First-principles data

With r2SCAN+D3(BJ), we obtain for tetragonal HgMoO6Sr2 (space group I4/m) (remark: doubtful) a harmonic average of the effective mass of holes over crystal directions of 2.449 m_e.

With PET-OMat-S (machine-learned potential), we obtain for tetragonal Ni2ReTi3 (space group P4/mmm) a V/N of 14.2 Å^3/atom.

With HSE06, we obtain for monoclinic CaGaH5 (space group P21) (ε_biax = +1% in the (001) plane) a V/N of 10.8 Å^3/atom.

With PBEsol, we obtain for MgLaZn2Ga (space group I-4m2) a density of states within about 0.2 eV of the Fermi energy of 0.579 states/eV per atom, a modulus of rigidity (Hill average) of 40.44 GPa, a polycrystalline Young's modulus (Hill) of 101.0 GPa, an elastic stiffness constant C11 of 118.3 GPa, an elastic stiffness constant C12 of 32.29 GPa and an elastic stiffness constant C13 of 50.61 GPa.

Calculations on monoclinic HfNi6Sc3Zr2 (space group C2/m) with r2SCAN yield a lattice parameter along the a axis of 9.030 Å, a b-axis lattice constant of 6.298 Å, a unit cell dimension c of 7.110 Å, a ρ_calc of 7.387 g cm⁻³, a mean nearest-neighbour (NN) spacing of 2.666 Å and a β (conventional cell) of 109.5 deg.

With PBEsol, we obtain for rhombohedral B2Ga2InSb5 (space group R3m) (under 1.5 GPa pressure) (remark: without LO-TO splitting) a highest-frequency Γ mode without LO–TO splitting of 550 cm^-1.

Calculations on cubic Co2FeSi (space group Fm-3m) with PBEsol yield a lowest zone-centre optic mode frequency (negative when imaginary) of 233.2 cm^-1.

With PBEsol, we obtain for monoclinic InNbS4 (space group P2/c) a ΔHf of -0.68 eV per atom.

With PBEsol, we obtain for Rb2V2BrCl5 (space group Amm2) (remark: not the ground state) a K0 of 21 GPa.

With r2SCAN, we obtain for rhombohedral N8Sn5Zr (space group R-3m) (remark: doubtful: two programs disagree under PBEsol) a ΔHf of -0.18 eV per atom.

With r2SCAN, we obtain for orthorhombic CuRu4Ti3 (space group Pmmm) a density of states within about 0.2 eV of the Fermi energy of 0.632 states/eV per atom.

Calculations on rhombohedral CuGe2La (space group R-3m) with PBEsol yield a ΔHf of -0.53 eV per atom.

With B1WC, we obtain for GaAl2P2As (space group I-4m2) a theoretical band gap Eg of 2.25 eV.

With r2SCAN, we obtain for cubic Ni3RuSi8 (space group Pm-3m) (ε_biax = +1.6% in the (001) plane) a density of states within about 0.4 eV of the Fermi energy of 0.219 states/eV per atom and an average of the two in-plane principal stresses (tension taken as positive) of 2.465 GPa.

Calculations on wurtzite InAs (space group P63mc) (-1.5% biaxial strain in the (0001) plane) with GFN1-xTB (tight binding) yield a strain energy of 3.393 meV atom⁻¹ and an average of the two in-plane principal stresses (tension taken as positive) of -1.298 GPa.

With HSE12s, we obtain for cubic AgCu7 (space group Fm-3m) a lowest zone-centre optic mode frequency (negative when imaginary) of 82.98 cm^-1.

With MACE-MPA-0 (machine-learned potential), we obtain for rhombohedral In5PSb4 (space group R3m) (ε_biax = +3% in the (0001) plane) a V/N of 35.4 Å^3/atom.

Calculations on orthorhombic GeOPb3 (space group Imma) with r2SCAN yield a ΔHf of -0.23 eV per atom.

With PBEsol, we obtain for tetragonal Au2PtZn3 (space group P4/mmm) (using the NiAu2Zn3 cell parameters) (remark: without LO-TO splitting) a highest-frequency Γ mode without LO–TO splitting of 210 cm^-1.

With r2SCAN, we obtain for MoZn5 (space group Cmmm) a V/N of 14.0 Å^3/atom.

Calculations on AlPO4 (space group P21) (-1.2% biaxial strain in the (001) plane) with HISS yield a V/N of 15.8 Å^3/atom. Experimentally, unstrained AlPO4 (P3221) has a volume of 12.88 Å³/atom (298 K, diffraction).

Calculations on monoclinic Al2As6BGaIn2 (space group Cm) with r2SCAN yield a ρ_calc of 4.928 g cm⁻³, a mean nearest-neighbour (NN) spacing of 2.360 Å, a lattice parameter along the a axis of 20.93 Å, a b-axis lattice constant of 3.977 Å, a unit cell dimension c of 6.586 Å and a β (conventional cell) of 90.09 deg.

Calculations on orthorhombic C3Si5Sn2 (space group Imm2) with SevenNet-l3i5 (machine-learned potential) yield a modulus of rigidity (Hill average) of 30.19 GPa, a polycrystalline Young's modulus (Hill) of 77.24 GPa, a highest Gamma-point phonon wavenumber of the calculated cell of 854.0 cm^-1, a Poisson's ratio (Voigt–Reuss–Hill average) of 0.279, a polycrystalline P-wave velocity of 4.774 km s⁻¹ and a transverse wave speed cT in a polycrystalline solid of 2.642 km s⁻¹.

With rigid-ion Morse (force field), we obtain for Sr3Ti2SnO9 (space group P-3m1) a V/N of 12.5 Å^3/atom.